Calculated properties

We ran rev-vdW-DF2 on ZrAu₂Ga [Fm-3m, #225] (remark: doubtful) and found that its average Fermi velocity is 7.192 10⁵ m/s. When TaPd₂ [Immm, #71] (-0.75% uniaxial strain along [001]) is calculated with HSE (remark: without LO-TO splitting), the maximum zone-center phonon frequency (no LO-TO splitting) is 213 cm⁻¹. We ran HSE on Zr4Ti4SiGe3 [I4mm] and found that its mean density of states in a window of roughly ±0.4 eV centred on EF is 0.608 states/eV per atom. We ran HSE on GaVO₄ [I-4, #82] and found that its computed electronic band gap is 5.07 eV. When AgAlO2 [P63/mmc] (+2.25% shear strain between [11-20] and [0001]) is calculated with r²SCAN, the average nearest-neighbor distance is 1.964 angstrom, the shortest bond length from Al to its first coordination sphere is 1.916 angstrom and the distance from aluminum to the furthest atom in its first coordination sphere is 1.917 angstrom. As measured, CaCuGe (Pna21) has a volume of 19.46 Å³/atom (diffraction). We ran LDA on CaCuGe [P-6m2] and found that its atomic volume is 18.2 Å³ per atom. When A15 Mo₃Ge is calculated with r²SCAN, the atomic volume is 15.1 Å³ per atom. Experimentally, ZrPd3 (P63/mmc) has a volume of 15.74 Å³/atom (diffraction). We ran optPBE-vdW on ZrPd₃ [Pm-3m, #221] and found that its atomic volume is 16.5 Å³ per atom. When ordered SnS₁.₅Te₀.₅ [P3m1, #156] is calculated with rVV10, the minimum optical phonon frequency ω_min at the Γ point (imaginary modes negative) is 24.29 cm⁻¹. We ran HSE on AuMgCu₂ [P4/mmm, #123] and found that its computed electronic band gap is 0.00 eV. Experimentally, SrO (Fm-3m) has a volume of 17.18 Å³/atom (diffraction). When CsCl-type SrO is calculated with GGA-PBEsol, the atomic volume is 14.6 Å³ per atom. We ran r²SCAN on Sr₃GeN₃ [R-3, #148] and found that its electron effective mass is 0.95 m₀. When ordered Sn₀.₂Ge₀.₈ [C2/m, #12] is calculated with PET-OMAD-S (machine-learned potential), the highest Γ-point phonon frequency of the simulation cell is 269.7 cm⁻¹. When TaNb₂Mo₂Rh [I4mm, #107] (at 16 GPa) is calculated with HSE, the atomic volume is 15.3 Å³ per atom. We ran mBEEF on AcCuTeO₆ [P312, #149] and found that its atomic volume is 13.9 Å³ per atom. We ran HSE on Mg₄RhZn [P4/mmm, #123] and found that its atomic volume is 18.0 Å³ per atom. When ordered TiAuIn₁.₅Ga₀.₅ [Fmmm, #69] is calculated with HSE, the computed electronic band gap is 0.00 eV. When KNaAsH [P3m1] is calculated with MACE-MPA-0 (machine-learned potential), the minimum optical phonon frequency ω_min at the Γ point (imaginary modes negative) is 60.52 cm⁻¹. When Ta₄CuGa [I422, #97] is calculated with TPSS, the mean density of states in a window of roughly ±0.2 eV centred on EF is 0.667 states/eV per atom. When Cd2ZnSeTe2 [I-4m2] (+1.2% shear strain between [001] and [100]) is calculated with HSE, the computed min. direct gap is 1.470 eV, the ΔE vs. the undeformed cell is 0.342 meV/atom and the τ is 0.294 GPa. When Ta₃MoSi₂ [Fmm2, #42] is calculated with GGA-PBEsol (remark: without LO-TO splitting), the maximum zone-center phonon frequency (no LO-TO splitting) is 444 cm⁻¹. We ran vdW-DF-cx on NaPbIrH₆ [F-43m, #216] (remark: doubtful) and found that its directional harmonic mean hole mass ⟨1/mh*⟩⁻¹ is 2.400 m₀. We ran SOGGA11 on Bi2Se5 [C2/m] and found that its mean density of states in a window of roughly ±0.2 eV centred on EF is 0.095 states/eV per atom. We ran r²SCAN on Mg₂YPd₃ [P4/mmm, #123] and found that its (ρλ)_c is 8.898 10⁻¹⁶ Ω m².